[vdW-DF-C09] V2Si [I4/mmm]: enthalpy of formation = -0.5 eV/atom
[MACE-MPA-0 (machine-learned potential)] BiTlNaCs [R3m, #160]: enthalpy of formation = -0.3 eV/atom
[BEEF-vdW] Ag2MgGeSe4 [Ama2, #40] (remark: doubtful: it includes the strain energy of another functional's geometry): enthalpy of formation = -0.3 eV/atom
[r²SCAN+rVV10] WAu4 [I4/m]: enthalpy of formation = 0.4 eV/atom
[r²SCAN] Ni4PtAl3 [P4/mmm]: enthalpy of formation = -0.6 eV/atom
[r²SCAN] spinel cobalt(II) chromite (remark: not the ground state): enthalpy of formation = -2.1 eV/atom [measured: formation enthalpy = -1438 kJ/mol, or -2.1296 eV/atom (298 K)]
[r²SCAN+rVV10] BiSeI [P21/m]: enthalpy of formation = -0.6 eV/atom [measured: BiSeI (Pnma): formation enthalpy = -102.7 kJ/mol (powder, 298 K, EMF of concentration cells)]
[SevenNet-l3i5+D3(BJ) (machine-learned potential)] Gd2Si2O7 [C2/m]: enthalpy of formation = -3.3 eV/atom